Sr7Au5 in C2/m by r²SCAN → mean atomic volume 35.0 Å³/atom
Sr4As2O in I4/mmm by r²SCAN → mean atomic volume 27.4 Å³/atom
BaNiO2 in Cmcm by r²SCAN → mean atomic volume 15.7 Å³/atom [measured: volume 15.66 Å³/atom (diffraction)]
Y16Hf8ON23 in Immm, spin polarization neglected by r²SCAN → mean atomic volume 13.4 Å³/atom
wittichenite (BiCu3S3) by r²SCAN → mean atomic volume 19.2 Å³/atom [measured: volume 19.26 Å³/atom (diffraction)]
Mn2Fe3Co6Ge in Immm by r²SCAN → mean atomic volume 11.5 Å³/atom
In32IrS31 in Cm by r²SCAN → mean atomic volume 24.1 Å³/atom
ZnPt3O6 in Cmmm by r²SCAN → mean atomic volume 11.2 Å³/atom
SrSbF5 in Pbcm by r²SCAN → mean atomic volume 15.5 Å³/atom [measured: volume 15.55 Å³/atom (diffraction)]
BaYF5 in C2/c by r²SCAN → mean atomic volume 15.0 Å³/atom
ordered HgTe0.25Se0.25S0.5 in I-4 by r²SCAN+rVV10 → mean atomic volume 28.6 Å³/atom
ordered MgSe0.2S0.8 in R-3m by HSE → mean atomic volume 18.1 Å³/atom
ReMnIr6 in P-6m2 by r²SCAN → mean atomic volume 14.1 Å³/atom
Ho3Pt2Ga9 in Immm by r²SCAN → mean atomic volume 18.0 Å³/atom
Sc7Ru2Te2 in Imm2 by r²SCAN → mean atomic volume 22.0 Å³/atom
In4SnTe7 in Pmn2_1 by r²SCAN+rVV10 → mean atomic volume 37.7 Å³/atom